{"compound": "Tl₃Th", "space_group": "Pm3̄m", "system": "(111) surface plane, thickness t = 8.2 Å", "method": "r²SCAN", "mean nearest-neighbour distance [angstrom]": 3.278, "distance between the top and bottom atomic planes of the slab [angstrom]": 5.848, "minimum atomic pair distance r_min [angstrom]": 3.246}
{"compound": "SnTiO₄", "space_group": "Cmmm", "method": "MACE-MPA-0 (machine-learned potential)", "atomic volume [Å³ per atom]": 11.6}
{"compound": "Al₂PtCoMo₁₂", "space_group": "Fm3̄", "method": "MACE-MPA-0 (machine-learned potential)", "E_f [eV/atom]": -0.11}
{"compound": "TaMoS2Se2", "space_group": "P-6m2", "method": "LDA", "N(E) within ~0.4 eV of EF [states/eV per atom]": 0.454}
{"compound": "AlCuTe₂", "space_group": "I4̄2d", "system": "(110) surface plane, thickness t = 6.4 Å", "method": "PBEsol", "electron affinity χ [eV]": 4.99}
{"compound": "SiO₂", "space_group": "P1", "system": "B-for-Si substitution (BSi) (site 1 of 4), substitution level 1/8", "method": "PBE", "unit cell dimension a [angstrom]": 4.821, "cell length b [angstrom]": 7.211, "unit cell dimension c [angstrom]": 6.938, "mean dopant-site bond length (CN = 4) [angstrom]": 1.475, "volume change per atom [%]": -6.059}
{"compound": "γ-Ni", "system": "(001) surface plane, thickness t = 3.5 Å", "method": "PBE", "remark": "doubtful: it includes the strain energy of another functional's geometry", "E_surf [J/m^2]": 2.17, "experiment": "Ni (Fm-3m): mean surface energy = 2.385 J/m² (high temperature, printed temperature unit doubtful)"}
{"compound": "AlGaCu₂S₄", "space_group": "I4̄", "system": "neutral Cu-site vacancy (VCu) (site 2 of 2), in-plane strain: +2.25% biaxial, plane: (001), cell size: 32 atoms, μi = μi(pure element)", "method": "SevenNet-0 (machine-learned potential)", "ΔEf [eV]": 0.27}
{"compound": "Ga₄C₃", "space_group": "R3̄m", "method": "PBEsol", "stiffness matrix element C33 [GPa]": 259.2, "stiffness matrix element C44 [GPa]": 90.60, "isotropic Poisson ratio (VRH)": 0.217, "longitudinal sound velocity vl (polycrystalline) [km s⁻¹]": 6.832, "polycrystalline transverse sound velocity [km s⁻¹]": 4.107, "elastic Debye temperature θD [K]": 586.6}
{"compound": "Al₇Cu", "space_group": "C2/m", "system": "neutral Cu-on-Al antisite (CuAl) (site 3 of 4), 32-atom simulation cell, Cu-rich chemical potentials", "method": "vdW-DF-cx", "remark": "doubtful: it includes the strain energy of another functional's geometry", "ΔEf [eV]": -0.16}
{"compound": "Al₂AsSb", "space_group": "R3m", "system": "neutral Al-site vacancy (VAl) (next to 1 As and 3 Sb), 28-atom supercell", "method": "r²SCAN", "largest local magnetic moment (spin contribution) [μB]": 0.117}
{"compound": "L10 FeNi", "space_group": "P4/mmm", "system": "(110) surface plane, thickness t = 10.5 Å", "method": "PBEsol", "work function Φ [eV]": 4.74}
{"compound": "Al₄GaP₅", "space_group": "I4̄", "system": "(100) surface plane, thickness t = 8.7 Å", "method": "PBE", "mean nearest-neighbour distance [angstrom]": 2.328, "distance between the top and bottom atomic planes of the slab [angstrom]": 7.922, "minimum atomic pair distance r_min [angstrom]": 2.313}
{"compound": "Zn₂CdTe₃", "space_group": "P3m1", "system": "(112̄0) surface plane, thickness t = 8.7 Å", "method": "LDA", "mean nearest-neighbour distance [angstrom]": 2.598, "distance between the top and bottom atomic planes of the slab [angstrom]": 7.402, "minimum atomic pair distance r_min [angstrom]": 2.552}
{"compound": "MoNbS₄", "system": "two-dimensional structure", "method": "PBE", "unit cell dimension a [angstrom]": 3.279, "cell length b [angstrom]": 5.682, "mean nearest-neighbour distance [angstrom]": 2.431, "geometric thickness (center to center of the outermost atoms) [angstrom]": 3.122, "average distance from Nb to its 6 nearest neighbors [angstrom]": 2.463}
{"compound": "HPbOBr", "space_group": "Pnma", "method": "PET-OMAD-S (machine-learned potential)", "atomic volume [Å³ per atom]": 18.6}
{"compound": "w-BN", "space_group": "P63mc", "system": "(11-20) surface, 10.2 Å film", "method": "HSEsol", "calculated direct gap Eg,dir [eV]": 5.688, "experiment": "BN (hexagonal (h-BN), P63/mmc): smallest direct gap = 6.45 eV (film, doped, 300 K, photocurrent excitation spectroscopy)"}
{"compound": "dibasic lead sulfate (Pb₃SO₆)", "space_group": "P2₁/m", "system": "two-dimensional structure, 1L nanosheet", "method": "HSE06@PBE", "calculated energy gap [eV]": 3.74}
{"compound": "wurtzite CdSe", "space_group": "P6₃mc", "system": "(112̄0) surface plane, thickness t = 4.3 Å", "method": "PBE", "ionization potential [eV]": 5.85, "experiment": "CdSe (wurtzite, P63mc): ionisation energy = 6.62 eV (photothreshold)"}
{"compound": "B2 RhFe", "method": "PBE", "N(E) within ~0.2 eV of EF [states/eV per atom]": 1.018, "average electron speed at the Fermi level [10⁵ m/s]": 2.985, "spin polarisation of the electronic states near the Fermi level [%]": -79.51, "largest local magnetic moment (spin contribution) [μB]": 3.169, "experiment": "ordered moment = 3.3 μB (for Fe, neutron diffraction)"}
{"compound": "BaSr3", "space_group": "Fm-3m", "method": "PBEsol", "volumetric mass density [g/cm³]": 3.140, "mean nearest-neighbour distance [angstrom]": 4.096, "unit cell dimension a [angstrom]": 9.459, "average distance from Sr to its 8 nearest neighbors [angstrom]": 4.096, "average distance from Ba to its 8 nearest neighbors [angstrom]": 4.096}
{"compound": "Ga2AlAsSb2", "space_group": "Cmc21", "system": "Te substituting for Sb (next to 2 Al and 2 Ga), 25% Te", "method": "PBEsol", "unit cell dimension a [angstrom]": 4.268, "cell length b [angstrom]": 22.22, "unit cell dimension c [angstrom]": 6.862, "mean dopant-site bond length (CN = 4) [angstrom]": 2.739, "volume change per atom [%]": 1.354}
{"compound": "HfPbO₃", "space_group": "Pbam", "system": "neutral Hf-site vacancy (VHf), 40-atom supercell", "method": "PBEsol", "average outward movement of the atoms coordinating the defect site [angstrom]": 0.226, "largest displacement magnitude among host-lattice atoms [angstrom]": 0.776}
{"compound": "Ti₂ZrNbSi₄", "space_group": "Pm", "system": "Ge-for-Si substitution (GeSi) (site 1 of 4), dopant: Ge, 12.5%", "method": "LDA", "N(E) within ~0.4 eV of EF [states/eV per atom]": 0.445}
{"compound": "NbSSe", "space_group": "R3m", "system": "sheet, 1 layer", "method": "PBE+D2", "remark": "doubtful: it includes the strain energy of another functional's geometry", "E_f [eV/atom]": -0.89}
{"compound": "Nb₆As₅P", "space_group": "C2", "system": "S-for-As substitution (SAs) (site 1 of 3), substitution level 1/15", "method": "PBEsol", "substitutional energy [eV]": -0.83}
{"compound": "C54 TiGe2", "space_group": "Fddd", "system": "(100) surface, 7.4 Å film", "method": "revPBE", "N(E) within ~0.2 eV of EF [states/eV per atom]": 0.814}
{"compound": "VMnO₄", "space_group": "Cmmm", "system": "(100) surface plane, thickness t = 12.6 Å", "method": "RPBE", "E_surf [J/m^2]": 0.47}
{"compound": "ZnCuSrGe₂", "space_group": "I4̄m2", "system": "(100) surface plane, thickness t = 6.3 Å", "method": "PBEsol", "work function Φ [eV]": 3.84}
{"compound": "In₅PAs₄", "space_group": "R3m", "system": "(112̄0) surface plane, thickness t = 4.3 Å", "method": "PBE", "calculated direct gap Eg,dir [eV]": 1.704}
{"compound": "Ge₃Si₃N₈", "space_group": "Cc", "system": "neutral Si-on-Ge antisite (SiGe) (site 1 of 3), 28-atom simulation cell, with respect to the elemental phases", "method": "PBE+D3(BJ)", "remark": "doubtful: it includes the strain energy of another functional's geometry", "ΔEf [eV]": -2.25}
{"compound": "Nb₃TaO₈", "space_group": "C2/m", "method": "PBE", "atomic volume [Å³ per atom]": 12.0}